Compound & Space group & Case & Method & Average volume per atom [Å³/atom] & lab value \\
\hline
MnTe & Cmc21 & -1.2% biaxial strain in the (100) plane & DFT-PBEsol & 28.7 & unstrained MnTe (P63/mmc): volume 26.62 Å³/atom (diffraction) \\